Calculated properties

normal spinel Mg₂TiO₄ [Fd3̄m] | r2SCAN | volume per atom: 10.5 Å³ per atom
Y₂B [R3̄m] | HSE06 | volume per atom: 27.5 Å³ per atom
In₄N₃As [Pmm2] | optB88-vdW | volume per atom: 19.1 Å³ per atom
CsZnAs [Cmcm] | r2SCAN | volume per atom: 30.8 Å³ per atom
Mg3BeN2O [P4/mmm] | AM05 | volume per atom: 10.2 Å³ per atom
AgAl2O3Br [Cm] | SevenNet-0 (machine-learned potential) | volume per atom: 15.6 Å³ per atom
KSbTe₂ [P4mm] | HSE06 | volume per atom: 39.5 Å³ per atom
V₂O [P3̄m1] | LDA | volume per atom: 10.0 Å³ per atom
LaTaSi [P4/nmm] | LAK | volume per atom: 24.0 Å³ per atom
CdGaSbSe [R3m] | r2SCAN | volume per atom: 28.9 Å³ per atom
D022 TaAl₃ [I4/mmm], biaxial ε_∥ = -1%, (001) plane | BEEF-vdW | volume per atom: 15.7 Å³ per atom [experiment: unstrained TaAl3 (I4/mmm): volume 15.75 Å³/atom (293 K, diffraction)]
cubic antiperovskite Sr₃NSb, biaxial ε_∥ = -3%, (001) plane | r2SCAN | volume per atom: 26.7 Å³ per atom
WPt₅ [P6̄2m] | PBEsol | volume per atom: 15.0 Å³ per atom
KCo2P2 [I4/mmm] | SevenNet-l3i5 (machine-learned potential) | volume per atom: 18.0 Å³ per atom
CaMg₅P₄ [P3̄m1] | PBEsol | volume per atom: 20.2 Å³ per atom
B5AlAs2Sb4 [P3m1] | r2SCAN | volume per atom: 18.2 Å³ per atom